First-principles data

r2SCAN predicts that CoB [Pnma] (at 2.5 GPa) has a melting point of 1906 K. As measured, CoB (Pnma) at ambient pressure has a melting point of 1733 K.
PBE+U predicts that the potassium lithium iron fluoride K2LiFeF6 [P-3m1, no. 164] has an elastic tensor component C11 of 46.82 GPa, an elastic tensor component C12 of 15.22 GPa, an elastic tensor component C13 of 4.02 GPa, an elastic tensor component C33 of 74.07 GPa, an elastic tensor component C44 of -14.33 GPa and a maximum local spin moment of 4.258 μ_B.
PBEsol predicts that MgH2 [Pnma] has an E − E_rutile of 48.58 meV/atom.
PBE gives Ge5SiN8 [Pm, no. 6] a mean atomic volume of 12.5 Å³/atom.
PBEsol predicts that the tantalum telluride TaTe4 [P4/mcc, no. 124] (remark: without LO-TO splitting) has an ω_max(Γ) of 183 cm-1.
PBEsol predicts that RuMo3Si8 [Cmmm] (+2% uniaxial strain along [010]) has an a-axis length of 6.807 Å, a b lattice parameter of 15.10 Å, a c of 3.516 Å, a ρ of 5.638 g cm⁻³, a mean nearest-neighbor separation of 2.479 Å and a shortest Si–neighbor distance in the first coordination shell of 2.442 Å.
PET-OMat-S (machine-learned potential) predicts that beta-MnB (uniaxial strain ε = -1% along [100]) has a total energy per atom referenced to zero strain of 0.798 meV/atom and an axial stress under uniaxial loading (tensile positive) of -3.080 GPa.
LDA predicts that the strontium aluminum tin oxide SrAl2SnO6 [P-3m1, no. 164] (remark: doubtful: it includes the strain energy of another functional's geometry) has an enthalpy of formation of -2.67 eV/atom.
PW91 gives CdK2Se2O6 [R-3m, no. 166] an effective mass of electrons of 0.62 m_e.
r2SCAN predicts that the Ti-Ta-Nb-Ru compound TiTa2Nb2Ru5 [P4/mmm, no. 123] (+3% (001) biaxial strain) has an a-axis length of 3.155 Å, a c of 15.87 Å, a ρ of 11.57 g cm⁻³, a mean nearest-neighbor separation of 2.713 Å, a shortest Ru–neighbor distance in the first coordination shell of 2.696 Å and a longest Ru–X distance (X = first-shell neighbor) of 3.155 Å.
RPBE gives the lead hafnium titanium oxide Pb2HfTiO6 [I4mm, no. 107] an effective mass of electrons of 0.91 m_e.
PBE predicts that B2 RuAl [Pm-3m, no. 221] has a bulk modulus B_0 of 205 GPa. As measured, RuAl (Pm-3m) has a bulk modulus of 208 GPa.
rVV10 gives the tin zirconium titanium oxide Sn2ZrTiO6 [Pmm2, no. 25] an effective mass of electrons of 0.33 m_e.
PBEsol predicts that the lanthanum cobalt aluminum oxide La2CoAlO6 [P4/mmm, no. 123] (under 4 GPa pressure) (remark: doubtful) has a DOS near E_F (about ±0.2 eV) of 0.259 states/eV per atom.
PET-MAD-S 1.6 (machine-learned potential) gives Rb4PtPdC4 [P-3m1] a lowest zone-centre optic mode frequency (negative when imaginary) of 38.97 cm-1.
SCAN predicts that a sheet of copper indium telluride CuInTe2 has an enthalpy of formation of -0.14 eV/atom.
PBEsol predicts that hcp Ru [P63/mmc, no. 194] has a DOS near E_F (about ±0.2 eV) of 0.791 states/eV per atom, a mean Fermi velocity ⟨v_F⟩ of 6.625 10⁵ m/s, a ħω_p (directional average) of 8.878 eV, an in-plane Drude plasma frequency of 8.561 eV, an ω_p ∥ c of 9.482 eV and a ρ_0λ averaged over transport directions of 4.612 10⁻¹⁶ Ω m². In the lab, Ru (P63/mmc) shows a product of resistivity and mean free path of 5.06 10⁻¹⁶ Ω m² (film, by Fuchs' model, Fuchs-Sondheimer fit of resistivity against thickness).
GLLB-SC predicts that Zr2GeSiO8 [P-4m2, no. 115] (+1.5% (100) biaxial strain) has a theoretical VBM–CBM gap of 8.58 eV.
GFN1-xTB (tight binding) gives face-centered cubic Pt a mean atomic volume of 17.3 Å³/atom. In experiments on Pt (Fm-3m), the volume is 15.09 Å³/atom (diffraction).
MACE-MPA-0 (machine-learned potential) predicts that the strontium lead titanium oxide Sr2PbTiO6 [P4/mmm, no. 123] has a mean atomic volume of 14.0 Å³/atom.
PBE predicts that the Hf-Zr-Ni-Sn compound HfZrNi2Sn2 [R3m, no. 160] (uniaxial strain ε = +1% along [0001]) has a mean atomic volume of 19.3 Å³/atom.
revTPSS predicts that L11 CuPt [R-3m, no. 166] has a DOS near E_F (about ±0.2 eV) of 0.434 states/eV per atom and a mean Fermi velocity ⟨v_F⟩ of 7.306 10⁵ m/s.
revPBE gives cubic VPbO3 (remark: doubtful) a maximum local spin moment of 0.660 μ_B.
PBE predicts that Ti2Ba2N3F3 [P-4m2, no. 115] has a mean atomic volume of 14.2 Å³/atom.
PET-OMat-S (machine-learned potential) gives the tungsten molybdenum oxide W3MoO12 [Pmm2, no. 25] (-4.5% (001) biaxial strain) a total energy per atom referenced to zero strain of 77.59 meV/atom and an average in-plane normal stress (+ tensile, − compressive) of -17.20 GPa.
PBEsol gives the rubidium indium sulfide RbInS2 [I4/mcm, no. 140] an effective mass of electrons of 0.27 m_e.
r2SCAN predicts that the tungsten molybdenum nitride WMo2N3 [Cmc21, no. 36] (under 5 GPa pressure) has a DOS near E_F (about ±0.4 eV) of 0.440 states/eV per atom.
r2SCAN gives the yttrium aluminum oxide YAlO3 [R32, no. 155] (+2.4% axial strain along [1-100] at fixed cross-section) a lowest zone-centre optic mode frequency (negative when imaginary) of 120.7 cm-1.
HSE06 gives the hafnium zirconium titanium oxide HfZr2TiO8 [Pm, no. 6] (uniaxial strain ε = +1% along [001]) a theoretical VBM–CBM gap of 5.03 eV.
LDA predicts that rhombohedral FeBiO3 [R3c, no. 161] (uniaxial strain ε = -3% along [1-100]) has a total magnetic moment per atom of 0.00 μB per atom. Experiment gives FeBiO3 (perovskite) a saturation moment per atom of 0.01 μB (in a saturating field, 5 K, weak ferromagnetism of canted antiferromagnet, epitaxial film, SQUID magnetometry).
PBEsol predicts that HT-CoLiO2 has a mean atomic volume of 7.9 Å³/atom. Measurements on CoLiO2 (R-3m) find a volume of 8.04 Å³/atom (298 K, diffraction).
MS2 predicts that Ba3N [P63/mcm] has a DOS near E_F (about ±0.2 eV) of 0.750 states/eV per atom.